{"formula": "zincite (ZnO)", "case": "with r2SCAN cell and atomic positions", "xc": "r2SCAN with independent particles and HSE06's gap, at long wavelengths", "refraction index": 1.94, "optical anisotropy Δn": 0.0100, "experimental value": "refractive index 2.008 (298 K), size of the birefringence 0.016 (hexagonal, at 589 nm)"}
{"formula": "TiB", "sg": "Pnma", "xc": "B3LYP", "volume per atom [Å³ per atom]": 10.7, "experimental value": "volume 10.67 Å³/atom (diffraction)"}
{"formula": "NaCl-type LiBr", "case": "with r2SCAN cell and atomic positions", "xc": "HSE06", "computed Eg [eV]": 6.21, "experimental value": "band gap 7.6 eV (NaCl structure)"}
{"formula": "V2NaO4", "sg": "C2/c, No. 15", "xc": "r2SCAN+D4", "volume per atom [Å³ per atom]": 11.5, "experimental value": "volume 11.58 Å³/atom (293 K, diffraction)"}
{"formula": "CsCl-type TlBr", "xc": "PBEsol", "electronic contribution to the dielectric constant": 6.63, "experimental value": "electronic permittivity 5.4 (from n squared)"}
{"formula": "orthorhombic Sb2Se3", "sg": "Pnma, No. 62", "xc": "r2SCAN-L", "ΔHf [eV atom⁻¹]": -0.28, "experimental value": "formation enthalpy -30.5 kcal/mol (298 K, high-temperature calorimetry)"}
{"formula": "Sr(NO3)2", "sg": "Pa-3", "xc": "RPBE", "remark": "of the electrons alone, at long wavelengths", "refraction index": 1.53, "optical anisotropy Δn": 0.000, "experimental value": "refractive index 1.5878 (cubic, at 589 nm)"}
{"formula": "FeB-type MnB", "sg": "Pnma", "xc": "r2SCAN+D4", "volume per atom [Å³ per atom]": 8.2, "experimental value": "volume 8.58 Å³/atom (diffraction)"}
{"formula": "RbTi2P3O12", "sg": "R-3c, No. 167", "xc": "revTPSS", "unit cell dimension a [Å]": 8.397, "c-axis lattice parameter [Å]": 23.709, "experimental value": "a = 8.29, c = 23.53 Å (295 K, diffraction)"}
{"formula": "cubic perovskite ZnKF3", "xc": "PBEsol", "B0 [GPa]": 80, "experimental value": "bulk modulus 79.97 GPa (perovskite, 295 K, adiabatic, ultrasonic pulse)"}
{"formula": "alpha-Cr2O3", "xc": "BEEF-vdW", "remark": "in its own antiferromagnetic order", "net magnetic moment μ [μB per atom]": 0.00}
{"formula": "Ti5Sr2Ba3O15", "sg": "C2/m, No. 12", "xc": "r2SCAN", "unit cell dimension a [Å]": 16.790, "length of lattice vector b [Å]": 5.602, "c-axis lattice parameter [Å]": 6.861, "angle β between lattice vectors a and c [deg]": 105.80}
{"formula": "chalcopyrite GaCuS2", "xc": "r2SCAN+rVV10", "computed lowest direct bandgap [eV]": 1.28, "experimental value": "band gap 2.5 eV (chalcopyrite, 298 K, direct)"}
{"formula": "antifluorite Li2S", "sg": "Fm-3m, No. 225", "xc": "vdW-DF3-opt2", "ΔHf [eV atom⁻¹]": -1.43, "experimental value": "formation enthalpy -445.6 kJ/mol"}
{"formula": "TeCl4", "sg": "C2/c", "xc": "rVV10", "unit cell dimension a [Å]": 16.747, "length of lattice vector b [Å]": 10.440, "c-axis lattice parameter [Å]": 14.948, "angle β between lattice vectors a and c [deg]": 116.79}
{"formula": "9R-BaRuO3", "sg": "R-3m", "xc": "BEEF-vdW", "computed lowest direct bandgap [eV]": 0.24}
{"formula": "CuAu-I-type PtMn", "xc": "OFR2", "remark": "in its own antiferromagnetic order", "net magnetic moment μ [μB per atom]": 0.00}
{"formula": "chalcopyrite InAgS2", "sg": "I-42d, No. 122", "xc": "vdW-DF2", "volume per atom [Å³ per atom]": 27.5, "experimental value": "volume 24.16 Å³/atom (diffraction)"}
{"formula": "ZnEuGeS4", "sg": "Fddd, No. 70", "xc": "B3LYP", "net magnetic moment μ [μB per atom]": 0.50}
{"formula": "RbCoF3", "sg": "Pm-3m", "xc": "revTPSS", "ΔHf [eV atom⁻¹]": -2.19}
{"formula": "α-Zn3P2", "sg": "P42/nmc, No. 137", "xc": "MACE-MPA-0 (a learned potential that was trained on PBE), at its own relaxed structure and not DFT's", "ΔHf [eV atom⁻¹]": -0.20, "experimental value": "formation enthalpy -159.1 kJ/mol (298 K)"}
{"formula": "La4FeSb2Se10", "sg": "Pbcm", "xc": "r2SCANh", "spin contribution to the Fe magnetic moment [μB]": 3.37}
{"formula": "CdEr2S4", "sg": "Fd-3m, No. 227", "xc": "PBE", "volume per atom [Å³ per atom]": 25.2, "experimental value": "volume 24.42 Å³/atom (diffraction)"}
{"formula": "SrBi2O6", "sg": "P-31m", "xc": "vdW-DF3-opt2", "volume per atom [Å³ per atom]": 16.1, "experimental value": "volume 15.77 Å³/atom (diffraction)"}